Simulation summary

GGA-PBE predicts that LaYB4C4 [P4/m, tetragonal] has a formation energy of -0.45 eV per atom. r²SCAN predicts that clinoenstatite-type MgGeO3 (ε = +3.6% along [001], all other strain components zero) has a hole mass (harmonic mean over directions) of 2.117 m_e. GGA-PBEsol predicts that HfTi2IrSi4 [Pm] (+2.4% biaxial strain in the (001) plane, other dimensions held) has a computed band gap of 0.00 eV. WC predicts that ordered Mg0.5Zn0.5Se [Pmn21, orthorhombic] (remark: without LO-TO splitting) has a highest zone-center phonon of 301 cm⁻¹. GW (G₀W₀@PBE) gives W3MoSe6Te2 [Pmm2] a computed band gap of 1.08 eV. GGA-PBEsol gives Ag2NiSn [Pmmn] a density of states within about 0.2 eV of the Fermi level of 0.411 states/eV per atom. WC gives LaAl2Zn2 [P-3m1] a density of states within about 0.2 eV of the Fermi level of 0.759 states/eV per atom. r²SCAN predicts that BiCuCoSn [P3m1] has a density of states within about 0.2 eV of the Fermi level of 0.586 states/eV per atom and a mean Fermi velocity of 5.151 10⁵ m/s. PET-MAD-S 1.6 (machine-learned potential) gives 2H-GaP (biaxial ε∥ = +4.5%, (11-20) plane) a lowest optical phonon at the zone centre (negative if imaginary) of 88.42 cm⁻¹. r²SCAN predicts that CaC2-I [I4/mmm] has a computed smallest direct gap of 2.727 eV. non-SCC DFTB (tight binding) predicts that SiO2 [C2221, orthorhombic] (uniaxially strained by +2% along [001]) has a volume of 14.2 Å³ per atom. In the lab, unstrained SiO2 (C2221) shows a volume of 15.08 Å³/atom (diffraction). GGA-PBE gives AgCo7O8 (silver cobalt oxide) [R-3m, rhombohedral] a magnetic moment of 0.02 μB per atom. r²SCAN gives Ru3CN2 [Amm2, orthorhombic] a volume of 10.7 Å³ per atom. GGA-PBEsol predicts that Ti2TaNbW4 [P2/m] has a volume of 16.1 Å³ per atom. SevenNet-l3i5 (machine-learned potential) predicts that ordered Ge0.5Si0.5S2 [I-4, tetragonal] has a shear modulus (Hill average) of 13.71 GPa, a Young's modulus (Hill average) of 33.52 GPa, an elastic constant C11 of 36.74 GPa, an elastic constant C12 of 1.02 GPa, an elastic constant C13 of 19.56 GPa and an elastic constant C33 of 39.34 GPa. GGA-PBE gives intermetallic Hf4Zr3Sn [Pmm2, orthorhombic] a formation energy of -0.08 eV per atom. DFT-LDA predicts that C15 CaAl2 [Fd-3m] has a density of states within about 0.2 eV of the Fermi level of 0.483 states/eV per atom. PET-MAD-S 1.6 (machine-learned potential) predicts that intermetallic Lu2ScGa9 [P-3m1, trigonal] has a volume of 17.6 Å³ per atom. GGA-PBE gives Pb3ZrTi2O9 (lead zirconium titanium oxide) [Cmm2, orthorhombic] (shear strain of +4.5% between the [010] and [100] directions) (remark: doubtful) an electron effective mass of 1.17 electron masses. DFT-LDA gives wurtzite BeS an elastic constant C33 of 237.3 GPa and an elastic constant C44 of 58.40 GPa. Tersoff (force field) gives Ge7Si5 [P3m1] (+3% biaxial strain in the (10-10) plane) a volume of 22.4 Å³ per atom. PET-OMat-S (machine-learned potential) gives MnTe (manganese telluride) [P63/mmc, hexagonal] (remark: doubtful: it relaxed to a cell whose proportions differ from the given one's by over 8%) a volume of 23.3 Å³ per atom. When MnTe (Fm-3m) is measured, the volume is 26.73 Å³/atom (diffraction). GGA-PBE gives CdS (cadmium sulfide) [P63mc, hexagonal] (P = 1 GPa) a lattice constant a of 4.175 Å, a lattice constant c of 13.62 Å, a density of 4.669 g/cm³, a mean distance to the nearest neighbour of 2.555 Å, a shortest distance from S to its first shell of neighbours of 2.554 Å and a longest distance from S to its first shell of neighbours of 2.558 Å. As measured, CdS (greenockite, hexagonal, P63mc) at ambient pressure has a density of 4.82 g/cm³. HSE predicts that ordered BiTe0.5Se0.5 [P3m1, trigonal] (remark: doubtful: the step to a band edge, which was taken from another method's bands, may not hold here) has a computed smallest direct gap of 0.161 eV.